compound; symmetry; case; theory; remark; result; observed
Ge1 Pd2 Si1(001) surface; P21/m, #11; 18.9 Å film; PBE; -; computed band gap 0.00 eV; -
rock-salt NaCl; Fm-3m; (110) surface, 21.8 Å film; HSEsol; -; valence band maximum below the vacuum level 7.26 eV; NaCl (Fm-3m): ionisation energy = 8.54 eV (photoelectric threshold)
Ba1 In2 O12 Sr3 Ta2; I4mm, #107; -; MACE-MPA-0 (machine-learned potential); -; mean atomic volume 14.4 Å3/atom; -
CoFe; Pm-3m; -; PBEsol; doubtful; mean atomic volume 10.2 Å3/atom; volume = 11.66 Å³/atom (diffraction)
MnFe6; C2/m; (100) surface, 4.4 Å film; BLYP; -; "DOS near EF (about ±0.2 eV) 1.287 states/eV per atom; spin polarisation in the vicinity of the Fermi level -21.64 %; largest local magnetic moment (spin contribution) 2.738 Bohr magnetons"; -
As1 P1 Pd2 Sr1; I4mm, #107; -; r2SCAN; -; "a 4.313 Å; unit-cell parameter c 10.09 Å"; -
Cl1 Cs1 I2 Pb1; P4/mmm, #123; -; r2SCAN; -; "crystallographic density Dx 4.540 g/cm³; mean distance to the closest neighbouring atom 3.258 Å; a 6.386 Å; unit-cell parameter c 5.644 Å; avg. distance from Cl to its 2 NNs 2.822 Å; avg. distance from I to its 2 NNs 3.193 Å"; -
S3 Sn2 Te1; Ima2, #46; -; r2SCAN; -; computed energy gap between occupied and unoccupied states 0.111 eV; -
fluorite-type LaH2; Fm-3m; -; PBEsol; -; "DOS near EF (about ±0.2 eV) 0.318 states/eV per atom; avg. Fermi velocity vF 5.073 10⁵ m/s"; -
Hf3 S1 Se5; -; atomically thin sheet; HSE06; -; valence band maximum below the vacuum level 6.26 eV; -
rocksalt RbH; -; -; PBE0; -; computed band gap 4.23 eV; band gap = 4.91 eV (powder, optical transmission)
I1 Se8 Ta2; I422, #97; -; PBE; doubtful: it includes the strain energy of another functional's geometry; formation energy per atom -0.54 eV atom⁻¹; -